B3LYP run on La₅Si₃ [I4/mcm, #140] finished: ΔH_f = -0.60 eV/atom
LDA run on K2SO4 [Pnma] finished: ΔH_f = -2.19 eV/atom; vs measured: formation enthalpy -1437.8 kJ/mol (arcanite, 298 K)
B3LYP run on Fe2P-type Pt₂Ge finished: ΔH_f = -0.41 eV/atom
HSEsol run on Y3Ga5O12 [Ia-3d] finished: ΔH_f = -2.77 eV/atom
SCAN run on OsO₄ (osmium(VIII) oxide) [C2/c, #15] finished: ΔH_f = -1.04 eV/atom; vs measured: formation enthalpy -394.1 kJ/mol (yellow, 298 K)
RPBE run on Gd₅Si₃ [P6₃/mcm, #193] finished: ΔH_f = -0.66 eV/atom
PBEsol run on CsPbI₂Br [Pnma, #62] finished: ΔH_f = -1.09 eV/atom
r2SCAN+D3 run on LaAgSb₂ [P4/nmm, #129] finished: ΔH_f = -0.86 eV/atom
HSEsol run on Ca₂CuO₃ (dicalcium cuprate) [Immm, #71] finished: ΔH_f = -2.32 eV/atom
RPBE run on α-cuprous azide finished: ΔH_f = 0.64 eV/atom; vs measured: formation enthalpy 281.2 kJ/mol
LAK run on CdSc₂S₄ [Fd-3m, #227] finished: ΔH_f = -1.85 eV/atom
B3LYP run on olivine-type beryllium aluminum oxide finished: ΔH_f = -3.31 eV/atom; vs measured: formation enthalpy -2301 kJ/mol, or -3.407 eV/atom (298 K, Kubaschewski's thermochemical tables)
optB88-vdW run on trigonal caesium nitrate finished: ΔH_f = -1.16 eV/atom; vs measured: formation enthalpy -494.2 kJ/mol (II, 298 K)
B3LYP run on Lu5In3 [P63/mcm] finished: ΔH_f = -0.42 eV/atom
HSE06+D3 run on Hg7InS6Cl5 [P-1] finished: ΔH_f = -0.59 eV/atom
PBE run on Na₂ZnGe₂S₆ [Cc, #9] (remark: it relaxed far from the starting structure) finished: ΔH_f = -0.72 eV/atom
r2SCAN0 run on EuMg₂Sb₂ [P-3m1, #164] finished: ΔH_f = -1.02 eV/atom
r2SCANh run on Pb₂VO₂(SeO₃)₂Cl [P2₁, #4] finished: ΔH_f = -1.46 eV/atom
revPBE run on Na₂Ga₂GeS₆ [Fdd2, #43] finished: ΔH_f = -0.80 eV/atom
revTPSS run on La₃CuGeSe₇ [P6₃, #173] finished: ΔH_f = -1.49 eV/atom
LAK run on Nb2AlC MAX phase [P63/mmc] finished: ΔH_f = -0.58 eV/atom
PBEsol run on AlB2-type MgB2 [P6/mmm] finished: ΔH_f = -0.13 eV/atom; vs measured: formation enthalpy -51.5 kJ/mol (calorimetry)
rVV10 run on MgO (magnesia) finished: ΔH_f = -2.92 eV/atom; vs measured: formation enthalpy -601.7 kJ/mol (NaCl type, 298 K)
PBEsol run on EuCdGeS₄ [Ama2, #40] finished: ΔH_f = -0.99 eV/atom
PET-MAD (a learned potential that was trained on r2SCAN), at its own relaxed structure and not DFT's run on Ru₃Sn₇ [Im-3m, #229] finished: ΔH_f = -0.16 eV/atom
revPBE run on Ba₄Ge₃S₉Cl₂ [P6₃, #173] finished: ΔH_f = -1.36 eV/atom
r²SCAN run on CsCdAuS2 [Cmme] finished: ΔH_f = -0.89 eV/atom
rVV10 run on K2Zn(CN)4 [Fd-3m] finished: ΔH_f = -0.20 eV/atom; vs measured: formation enthalpy -100 kJ/mol (298 K)
r²SCAN run on ZrSiO₄ (zirconium orthosilicate) [I4₁/amd, #141] finished: ΔH_f = -3.42 eV/atom; vs measured: formation enthalpy -2023.8 kJ/mol (zircon, 298 K)
r²SCAN run on Na2Te [Fm-3m] finished: ΔH_f = -1.13 eV/atom; vs measured: formation enthalpy -84 kcal/mol (298 K)
LAK run on NbCo3 [P63mc] finished: ΔH_f = -0.03 eV/atom; vs measured: NbCo3 (phase not stated): formation enthalpy -14.1 kcal/mol (298 K)
BEEF-vdW, with its ensemble's spread run on B1 rubidium fluoride finished: ΔH_f = -2.81 eV/atom; vs measured: formation enthalpy -557.7 kJ/mol (298 K)